According to PBE, A15 V3Ir [Pm-3n] has a volume per atom of 14 Å^3/atom. Experiment gives it a volume of 13.70 Å³/atom (diffraction).
According to optB88-vdW, monoclinic Ge9SnSi2 [Cm] (+4.5% uniaxial strain along [010]) has a volume per atom of 25 Å^3/atom.
At the EAM (force field) level, orthorhombic AuAg7 [Pmm2] shows a volume per atom of 17 Å^3/atom.
At the Stillinger-Weber (force field) level, cubic zinc monosulfide (at 2 GPa) shows a volume per atom of 19 Å^3/atom. Experiment gives ZnS (F-43m) at ambient pressure a volume of 20.51 Å³/atom (diffraction).
At the rev-vdW-DF2 level, trigonal Sc2Ge2Te5 [P-3m1] (at 6 GPa) shows a volume per atom of 25 Å^3/atom.
According to PBEsol, W3Mo2 [Fmmm] (-2.4% biaxial strain in the (100) plane) has a volume per atom of 15 Å^3/atom.
According to SevenNet-0 (machine-learned potential), half-Heusler NiMnSb (at 15 GPa) has a volume per atom of 15 Å^3/atom. In the lab, NiMnSb (F-43m) at ambient pressure shows a volume of 17.16 Å³/atom (diffraction).
At the rev-vdW-DF2 level, Ti3Nb3Al2C4 [P-3m1] shows a volume per atom of 13 Å^3/atom.
According to CHGNet 0.3.0 (machine-learned potential), diamond-cubic Ge [Fd-3m] has a volume per atom of 24 Å^3/atom. When Ge (Fd-3m) is measured, the volume is 22.63 Å³/atom (diffraction).
According to PBE, trigonal ordered Ga0.5In0.5N [P3m1] (at 0.5 GPa) has a volume per atom of 14 Å^3/atom.
According to r2SCAN+rVV10, B2 RuTa [Pm-3m] has a volume per atom of 16 Å^3/atom. As measured, it has a volume of 16.19 Å³/atom (diffraction).
According to PBEsol, La2MnFeO6 [R-3] (remark: not the ground state) has a volume per atom of 12 Å^3/atom.
According to rev-vdW-DF2, trigonal ordered In0.625Ga0.375Te [P3m1] has a volume per atom of 34 Å^3/atom.
At the GFN1-xTB (tight binding) level, trigonal ordered WS1.75Se0.25 [P3m1] (+2.4% uniaxial strain along [1-100]) shows a volume per atom of 18 Å^3/atom.
At the vdW-DF-C09 level, orthorhombic Pd2Au [Cmcm] (at 8 GPa) shows a volume per atom of 15 Å^3/atom.
At the PBEsol level, monoclinic InGa2Al3As6 [Cm] (-1.5% biaxial strain in the (001) plane) shows a volume per atom of 23 Å^3/atom.
According to RPBE, tetragonal ordered Ba0.5Sr0.5TiO3 [P4/mmm] (-2.4% uniaxial strain along [100]) has a volume per atom of 13 Å^3/atom.
At the SevenNet-l3i5 (machine-learned potential) level, tetragonal Ba2RuNbO6 [P4/mmm] (+3% biaxial strain in the (110) plane) shows a volume per atom of 14 Å^3/atom.
At the MACE-MPA-0 (machine-learned potential) level, trigonal ordered Mg0.5Zn0.5O [P3m1] (P3m1 order with 17% unlike pairs) shows a volume per atom of 12 Å^3/atom.
According to PBEsol, corundum-type dititanium trioxide has a volume per atom of 10 Å^3/atom. In the lab, it shows a volume of 10.44 Å³/atom (diffraction).
At the PBE level, Y2AsTe2S [P-3m1] shows a volume per atom of 26 Å^3/atom.
According to PET-OMat-S (machine-learned potential), tetragonal BaTiO3 [P4mm] (+2% biaxial strain in the (001) plane) has a volume per atom of 14 Å^3/atom. Experimentally, unstrained BaTiO3 (P4mm) has a volume of 12.86 Å³/atom (diffraction).
At the MACE-MPA-0 (machine-learned potential) level, monoclinic HfTi5N6 [C2/m] (-0.8% uniaxial strain along [100]) shows a volume per atom of 10 Å^3/atom.
At the PBEsol level, orthorhombic IrWO5 [Amm2] shows a volume per atom of 13 Å^3/atom.